Al3BAs4 in Amm2; HSE12s; theoretical Eg 1.2 eV
BiAlO3 in R-3; DFT (PBEsol) (remark: without LO-TO splitting); highest Γ-point phonon frequency 712 cm-1
WO2 in Fm-3m; DFT (PBEsol); volume per atom 10 Å^3/atom [lab value: WO2 (P21/c): volume = 11.09 Å³/atom (diffraction)]
Ca3SSe2 in P-3m1; DFT (PBEsol); mean long-wavelength refractive index 2.377; refractive index difference ne − no -0.005
PdGa2 in Fm-3m; HSE06 hybrid DFT; volume per atom 17 Å^3/atom
Ga2AlP2As in I-4m2; GFN1-xTB (tight binding); elastic stiffness coefficient c44 43.38 GPa; isotropic Poisson ratio (VRH) 0.275; empirical Vickers hardness estimate 5.223 GPa; isotropic aggregate VP 5.461 km s⁻¹; S-wave velocity of the polycrystalline material 3.041 km s⁻¹; θD from elastic constants 357.4 K
ScHfC2 in P63/mmc; r2SCAN meta-GGA; DOS within ~0.2 eV of EF 0.459 states/eV per atom
V4W in R-3m; PET-OMat-S (machine-learned potential); bulk modulus K 189 GPa